DFT results

## Ba1 Ca2 O6 Se1 (R3̄), +2% biaxial strain in the (0001) plane
HSE06 results
lowest zone-center optical phonon frequency (negative if imaginary): 90.36 cm⁻¹

## Ta-Mo compound TaMo₄ (I4/m)
HSE06 results
density of electronic states g(E) within roughly 0.2 eV on either side of the Fermi level: 0.374 states/eV per atom

## FeCu5Pt2 (I4/mmm)
EAM (force field) results
remark: not the ground state
Debye temperature from elastic wave velocities: 277.0 K

## Li1 Na1 O4 Te1 (I4̄), +2.4% uniaxial strain along [110], other dimensions held
mTASK results
calculated lowest direct band-gap energy E_dir: 5.388 eV

## Mg-Hg-Rh-Ni compound MgHg₃RhNi (C2/m)
BLYP results
mean atomic volume: 22.2 A^3/atom

## YNi₂Si₂ (yttrium nickel silicide) (I4/mmm)
r2SCAN+rVV10 results
mean atomic volume: 14.7 A^3/atom
experiment: volume 14.97 Å³/atom (diffraction)

## Cd3Zn2STe4 (Cm)
optB88-vdW results
enthalpy of formation: -0.51 eV atom⁻¹

## Ti-Pt-Pd-Ga compound Ti₂PtPdGa₂ (P6̄m2)
r²SCAN results
density of electronic states g(E) within roughly 0.2 eV on either side of the Fermi level: 0.590 states/eV per atom
direction-averaged Drude plasma frequency: 5.317 eV
intraband plasma energy for polarisation parallel to the basal plane: 3.675 eV
c-axis unscreened plasma energy: 7.601 eV
directionally averaged resistivity–mean free path product: 9.507 10⁻¹⁶ Ω m²
resistivity–mean free path product in the basal plane: 18.78 10⁻¹⁶ Ω m²